Simulation summary

At the PBE level, ordered CsSnCl1.5Br1.5 (P-4m2) shows a volume of 39 Å³/atom.

According to PBEsol, GaAl4P4As (R3m) has a volume of 21 Å³/atom.

At the r2SCAN level, pyrite-type PdSe2 (+1.5% equibiaxial strain in (110)) shows a volume of 20 Å³/atom. Experimentally, unstrained PdSe2 (Pbca) has a volume of 21.20 Å³/atom (diffraction).

At the PBE level, CaPbZr2O6 (Pmm2) (at 2.5 GPa) shows a volume of 14 Å³/atom.

According to PET-OMAD-S (machine-learned potential), SrAl2TiO6 (R32) (at 12 GPa) has a volume of 9 Å³/atom.

At the GFN1-xTB (tight binding) level, Al3PAs2 (Cmc21) (under uniaxial strain of +3% in the [010] direction) shows a volume of 22 Å³/atom.

According to rev-vdW-DF2, TiMo2WTe8 (Pmm2) has a volume of 26 Å³/atom.

According to PBEsol, MnCoNi6 (R-3m) has a volume of 11 Å³/atom.

According to GFN1-xTB (tight binding), ordered PbS0.25Se0.5Te0.25 (C2/m) (under uniaxial strain of +1% in the [010] direction) has a volume of 26 Å³/atom.

According to GFN1-xTB (tight binding), WMoS2Se2 (P-6m2) (+3% biaxial strain in the (0001) plane) (remark: doubtful: it relaxed to a cell whose proportions differ from the given one's by over 8%) has a volume of 19 Å³/atom.

According to PBEsol, Pd2Si (Pnnm) has a volume of 14 Å³/atom. In experiments on Pd2Si (P-62m), the volume is 13.94 Å³/atom (diffraction).

At the PBEsol level, SiSn (Cm) shows a volume of 21 Å³/atom.

According to PET-OMat-S (machine-learned potential), Pb3C2Ge (P3m1) has a volume of 23 Å³/atom.

At the GFN1-xTB (tight binding) level, ordered WSe1.75Te0.25 (P3m1) shows a volume of 19 Å³/atom.

According to CHGNet 0.3.0 (machine-learned potential), ZnMn2Se4 (Fd-3m) has a volume of 22 Å³/atom.

According to CHGNet 0.3.0+D3(BJ) (machine-learned potential), ordered In2S2.5Se0.5 (C2) has a volume of 23 Å³/atom.

According to AM05, AgAsO2 (P4mm) (at 1.5 GPa) has a volume of 13 Å³/atom.

At the PBE level, PdPtCo2O4 (C2/m) (under uniaxial strain of +1% in the [001] direction) shows a volume of 11 Å³/atom.

According to PBE+U, CsFeTa2O7 (Pmc21) has a volume of 14 Å³/atom.

According to PET-OMat-S (machine-learned potential), MoV3Se8 (C2/m) (-2.4% biaxial strain in the (001) plane) has a volume of 19 Å³/atom.

According to PBEsol+D3(BJ), In3AsSb2 (I-4m2) has a volume of 32 Å³/atom.

According to SevenNet-l3i5 (machine-learned potential), ordered PbZr0.5Ti0.5O3 (Amm2) has a volume of 14 Å³/atom.

At the MACE-MPA-0 (machine-learned potential) level, GeSb2Te4 (R-3m) (-0.75% uniaxial strain along [1-100]) shows a volume of 30 Å³/atom.

According to rigid-ion Morse (force field), MgZn2O3 (Imm2) (+3% equibiaxial strain in (001)) has a volume of 12 Å³/atom.

At the rev-vdW-DF2 level, GeBi2Sb2Te7 (P-3m1) (under uniaxial strain of -1.5% in the [11-20] direction) shows a volume of 32 Å³/atom.

At the PBEsol level, Hf3PtSi4 (Pm) shows a volume of 16 Å³/atom.

At the PBEsol level, bcc Cs shows a volume of 108 Å³/atom. In experiments on Cs (Im-3m), the volume is 111.66 Å³/atom (78 K, diffraction).

According to LDA, YBaCuFeO5 (P4mm) has a volume of 12 Å³/atom.

At the r2SCAN level, Ta5Nb (P2/m) (+0.5% equibiaxial strain in (001)) shows a volume of 18 Å³/atom.

According to r2SCAN, HfTa2MoC4 (R3m) (under uniaxial strain of -3% in the [1-100] direction) has a volume of 11 Å³/atom.

At the PBE+D3(BJ) level, TiSn3Se8 (C2/m) (+1% biaxial strain in the (100) plane) shows a volume of 24 Å³/atom.

According to MACE-MPA-0 (machine-learned potential), Ag2PdSn (Pm) (-0.8% uniaxial strain along [100]) has a volume of 18 Å³/atom.